{"formula": "Ta2PdS6", "sg": "C2/m", "case": "+0.75% (001) biaxial strain", "xc": "rVV10", "volume per atom [Å³/atom]": 20.3, "experiment": "unstrained Ta2PdS6 (C2/m): volume = 19.25 Å³/atom (diffraction)"}
{"formula": "La2Hf2O5Se2", "sg": "I4/mmm", "case": "-1.5% (001) biaxial strain", "xc": "HSE06 hybrid DFT", "theoretical Eg (direct) [eV]": 2.664}
{"formula": "C2ClNO", "sg": "P-1", "case": "at 1 GPa", "xc": "r2SCAN+D3(BJ)", "average electron effective mass [mₑ]": 2.78}
{"formula": "B1 YN", "xc": "DSH", "theoretical band-gap energy [eV]": 1.19, "experiment": "band gap = 1.5 eV"}
{"formula": "tetragonal YC2", "sg": "I4/mmm", "xc": "PBEsol+SOC", "volume per atom [Å³/atom]": 13.5, "experiment": "volume = 13.95 Å³/atom (diffraction)"}
{"formula": "CsAuMnTe2", "sg": "Cmme", "case": "moments aligned ↑↑↓", "xc": "DFT (PBEsol)", "mean distance to the closest neighbouring atom [Å]": 2.874}
{"formula": "Ga5AlN2As4", "sg": "P3m1", "xc": "SCAN0", "remark": "doubtful: the k-mesh, or the interpolation on it, may be too coarse", "theoretical band-gap energy [eV]": 0.47}
{"formula": "CaCdC2O6", "sg": "R-3", "case": "on the lattice of CaMgC2O6", "xc": "DFT (PBEsol)", "average electron effective mass [mₑ]": 1.13}